C10H10F2S2 (P-1): theory against experiment

Volume. Measurements give 10.82 Å³/atom (296 K, diffraction). Calculations give 10 Å³/atom with r2SCAN+rVV10.